We ran DFT-PBE on NaYBi (space group I4/mmm, #139) (biaxial ε_∥ = -1.5%, (001) plane) and found that its lattice parameter a is 4.421 Å, its lattice parameter c is 17.73 Å, its density ρ is 6.151 g/cm^3, its average nearest-neighbor distance is 3.153 Å, its minimum first-shell coordination distance d_min of Bi is 3.167 Å and its longest center-to-vertex distance in the Bi coordination polyhedron is 3.393 Å.
We ran PET-OMAD-S (machine-learned potential) on Mg₃Zn₄S₂Se₅ (space group R3m, #160) (remark: without LO-TO splitting) and found that its ω_max(Γ) is 371 cm-1.
When Nb6CP5 (space group P2/m) is calculated with SevenNet-l3i5 (machine-learned potential), the ΔE_f is -0.77 eV per atom.
We ran DFT (LDA) on Sc₂AlIn₃N₆ (space group C2/m, #12) (remark: doubtful) and found that its m_e* is 0.57 mₑ.
We ran PET-MAD-S 1.6+D3(BJ) (machine-learned potential) on MgZnO₂ (space group P4̄m2, #115) (biaxial ε_∥ = +1.2%, (100) plane) and found that its cell volume per atom is 11.8 Å^3/atom.
When Sc₂InN₃ (space group Immm, #71) is calculated with DFT-PBE, the lattice parameter a is 3.253 Å, the b-axis length is 4.589 Å, the lattice parameter c is 9.687 Å, the density ρ is 5.667 g/cm^3 and the average nearest-neighbor distance is 2.248 Å.
When In₂NAs (space group P4̄m2, #115) is calculated with DFT-PBEsol, the B_0 is 84 GPa.
We ran DFT (r2SCAN) on Ti5S8 (space group C2/m) (+1.2% biaxial strain in the (001) plane) and found that its longest center-to-vertex distance in the S coordination polyhedron is 2.510 Å and its strain perpendicular to the (001) plane is -0.563 %.
When YB6 (space group Pm-3m) is calculated with DFT-PBEsol, the lowest optical-branch frequency at the BZ center (negative for an imaginary mode) is 105.5 cm-1.
We ran PBE+D3(BJ) on α-SnO (space group P4/nmm, #129) (biaxial ε_∥ = -2.25%, (001) plane) and found that its calculated energy band gap is 0.00 eV. Experimentally, unstrained SnO (P4/nmm) has a band gap of 0.7 eV (indirect, optical absorption).
We ran PET-OMat-S (machine-learned potential) on Cr₄ZrMo₃N₈ (space group Cm, #8) (uniaxial strain ε = -3.6% along [010]) and found that its cell volume per atom is 9.3 Å^3/atom.
When a two-dimensional structure of VS₂ is calculated with RPBE, the E_vac − E_CBM is 5.77 eV.
When LaLuAl2O6 (space group I-42m) (at 12 GPa) is calculated with HSE06@PBE, the calculated energy band gap is 5.66 eV.
We ran r2SCANh on KAgB₂H₈ (space group P3m1, #156) and found that its calculated lowest direct band-gap energy E_dir is 4.225 eV.
When LaYFe₂O₆ (space group R32, #155) is calculated with DFT-PBE, the electronic density of states near the Fermi level (within about 0.2 eV) is 0.590 states/eV per atom, the near-E_F spin polarization is -67.95 % and the maximum local spin moment is 2.753 Bohr magnetons.
When MgGePb₂N₄ (space group Fmm2, #42) is calculated with DFT (r2SCAN), the electronic density of states near the Fermi level (within about 0.4 eV) is 0.310 states/eV per atom.
When AlF3 (space group R-3c) (on the lattice of CrF3) is calculated with DFT-PBE (remark: doubtful), the directionally averaged hole effective mass (harmonic mean) is 2.671 mₑ.
We ran DFT (r2SCAN) on VCoSi (space group F4̄3m, #216) (biaxial ε_∥ = +3%, (001) plane) and found that its cell volume per atom is 13.5 Å^3/atom. In the lab, unstrained VCoSi (Pnma) shows a volume of 12.23 Å³/atom (293 K, diffraction).
We ran DFT-PBEsol on CoPt2RuSi4 (space group Pm) and found that its total magnetic moment per atom is 0.01 μ_B/atom.
When NaNbO2S (space group P4/mmm) (at 10 GPa) is calculated with DFT-PBEsol, the cell volume per atom is 14.3 Å^3/atom.
When MnNi (space group Amm2) (+1% uniaxial strain along [010]) is calculated with DFT (r2SCAN) (remark: doubtful: the average over energy may be far from the value at the Fermi level itself, and can even change the other way), the electronic density of states near the Fermi level (within about 0.4 eV) is 0.846 states/eV per atom.
We ran DFT-PBE on SrAgNiAs₂ (space group I4̄m2, #119) and found that its electronic density of states near the Fermi level (within about 0.2 eV) is 0.367 states/eV per atom.
When Mg₂SiO₄ (space group P6₃mc, #186) is calculated with DFT-PBE, the cell volume per atom is 11.0 Å^3/atom. When Mg2SiO4 (Pnma) is measured, the volume is 10.34 Å³/atom (296 K, diffraction).
When InAlO3 (space group R32) (-1.5% biaxial strain in the (11-20) plane) is calculated with PBE+D3(BJ), the calculated energy band gap is 2.36 eV.
When AlGa5N6 (space group P-6m2) is calculated with PBEsol+D3(BJ) (remark: doubtful), the directionally averaged hole effective mass (harmonic mean) is 1.691 mₑ.
We ran PET-OMAD-S (machine-learned potential) on Nb₂W₂Mo (space group C2/m, #12) (biaxial ε_∥ = -2%, (001) plane) and found that its cell volume per atom is 16.0 Å^3/atom.
We ran SevenNet-0 (machine-learned potential) on MnRhNiSn (space group F4̄3m, #216) (under 20 GPa pressure) and found that its cell volume per atom is 13.4 Å^3/atom.
We ran DFT-PBEsol on Mn6RuPdN2 (space group P4/mmm) (remark: doubtful: it includes the strain energy of another functional's geometry) and found that its ΔE_f is -0.26 eV per atom.
When HfZrVN₃ (space group P3̄m1, #164) (P3̄m1-ordered, unlike-pair fraction 0%) is calculated with DFT-PBE, the cell volume per atom is 10.9 Å^3/atom.
We ran DFT-PBEsol on AgCrS2 (space group C2/m) (+2.4% biaxial strain in the (001) plane) and found that its maximum local spin moment is 2.613 Bohr magnetons, its E_strain is 10.42 meV/atom and its average in-plane stress (σ_xx + σ_yy)/2 (tensile > 0) is 3.925 GPa. As measured, AgCrS2 (R3m) has an ordered moment of 2.66 μB (for Cr, at 1.5 K, by neutron diffraction, on a powder).
We ran DFT-PBEsol on Nb₂PtPdSi₂ (space group Pmn2₁, #31) (biaxial ε_∥ = +1%, (001) plane) and found that its electronic density of states near the Fermi level (within about 0.4 eV) is 0.567 states/eV per atom, its E_strain is 3.148 meV/atom and its average in-plane stress (σ_xx + σ_yy)/2 (tensile > 0) is 3.511 GPa.
When SrSc₂ZrO₆ (space group I4̄2m, #121) is calculated with DFT-PBEsol, the directionally averaged hole effective mass (harmonic mean) is 1.077 mₑ.